Fe3Pd2Ni in C2/m, under 9 GPa pressure
functional: WC
net magnetic moment μ: 1.6 μB per atom

C6H16ClN in P31c, under 2 GPa pressure
functional: HSE06+D3(BJ)
theoretical band gap: 7.6 eV

bismuth(III) telluride in P-3m1, under biaxial strain of -2% in the (0001) plane
functional: DFT (LDA)
theoretical smallest valence-to-conduction band gap at the same k-point: 0.699 eV
expt.: unstrained Bi2Te3 (R-3m): smallest direct gap = 0.18 eV

PuPd2Si2 in I4/mmm
functional: LDA (VWN)
average DOS within approximately ±0.4 eV of the Fermi level: 1.733 states/eV per atom
highest spin magnetic moment among all atomic sites: 4.806 μB

Pb2Zn5S7 in R3m
functional: PET-OMAD-S (machine-learned potential)
formation energy from the elements: -0.6 eV atom⁻¹

Ga3AlSbAs3 in P3m1
functional: hybrid DFT (HSE06)
theoretical smallest valence-to-conduction band gap at the same k-point: 0.312 eV

CuIn2Bi in R3m, -1.2% biaxial strain in the (0001) plane
functional: hybrid DFT (HSE06)
average DOS within approximately ±0.2 eV of the Fermi level: 0.366 states/eV per atom
average Fermi velocity: 10.47 10⁵ m/s

carbon disulphide in P4_2/mnm
functional: HSE06+BSE
binding energy of the lowest zero-momentum exciton: 2.866 eV
lowest bright exciton energy: 3.226 eV

TaRhCu2Ni2 in Imm2
functional: DFT-PBEsol
volume: 12 Å³/atom

C6H14Se5 in C2, under 3 GPa pressure
functional: HSE06+D3
theoretical band gap: 3.9 eV

LaSr3Pd in I4mm
functional: DFT-PBEsol
formation energy from the elements: -0.2 eV atom⁻¹

TiOsFeAl in F-43m, +3.6% biaxial strain in the (001) plane, other dimensions held
functional: DFT-PBEsol
mean distance to the closest neighbouring atom: 2.634 Å
shortest Os–neighbor distance in the first coordination shell: 2.634 Å
maximum first-shell bond length around osmium: 2.634 Å

WNbPt2 in Cmmm
functional: BEEF-vdW
theoretical band gap: 0.0 eV

U2PN2 in P-3m1
functional: SevenNet-0 (machine-learned potential)
formation energy from the elements: -1.4 eV atom⁻¹

Fe3Se3S in R-3m
functional: hybrid DFT (HSE06)
net magnetic moment μ: 1.7 μB per atom

GeSn3TeSe3 in Amm2
functional: DFT (r2SCAN)
theoretical band gap: 0.0 eV

Ta2Nb5 in I4/mmm, -2% biaxial strain in the (001) plane
functional: DFT-PBEsol
volume: 17 Å³/atom

FePt2B in Pnma
functional: DFT-PBEsol
volume: 12 Å³/atom

SnPbGe3Si in Cm, Cm ordered phase, 57% dissimilar pairs
functional: DFT (r2SCAN)
volume: 27 Å³/atom

HfTi2Te6 in P-31m, P-31m ordered phase, 33% dissimilar pairs
functional: BEEF-vdW
formation energy from the elements: -0.7 eV atom⁻¹

In2SbTe3 in P-3m1
functional: SevenNet-0 (machine-learned potential)
remark: doubtful: it includes the strain energy of another functional's geometry
formation energy from the elements: -0.2 eV atom⁻¹

vanadium digermanide in P6_222, (11-20) plane strained biaxially by +3.6%, remaining dimensions unchanged
functional: GAM
theoretical band gap: 0.0 eV

indium(I) oxide in Imma
functional: SevenNet-l3i5 (machine-learned potential)
formation energy from the elements: -0.5 eV atom⁻¹

aluminum arsenide, under biaxial strain of -3% in the (001) plane
functional: PET-OMat-S (machine-learned potential)
volume: 23 Å³/atom
expt.: unstrained AlAs (F-43m): volume = 22.67 Å³/atom (diffraction)

CoPtNi2Si5 in Imm2
functional: SevenNet-l3i5 (machine-learned potential)
remark: doubtful: it relaxed to a cell whose proportions differ from the given one's by over 8%
formation energy from the elements: -0.4 eV atom⁻¹

akimotoite (MgSiO3) in R-3, -1.5% biaxial strain in the (11-20) plane
functional: hybrid DFT (HSE06)
theoretical band gap: 8.4 eV
expt.: unstrained MgSiO3 (enstatite, Pbca): band gap = 8.8 eV (300 K, normal-incidence specular reflectance)

carbon diselenide in Pbcn, under 6 GPa pressure
functional: DFT (LDA)
me*: 0.52 m0

CaGeSeO6 in P312
functional: DFT (r2SCAN)
remark: doubtful
directionally averaged hole effective mass (harmonic mean): 5.792 m0

TaAu3 in Pm-3m
functional: RPA@r²SCAN
formation energy from the elements: 0.3 eV atom⁻¹

W3Si2 in P4/mbm, under biaxial strain of -1% in the (001) plane
functional: optB86b-vdW
theoretical band gap: 0.0 eV

Au5Co in Cmmm
functional: DFT-PBEsol
average DOS within approximately ±0.2 eV of the Fermi level: 0.909 states/eV per atom
spin polarization near the Fermi level: -67.25 %
highest spin magnetic moment among all atomic sites: 1.752 μB

AlBNP in C2/m, under 5 GPa pressure
functional: r²SCAN+rVV10
volume: 12 Å³/atom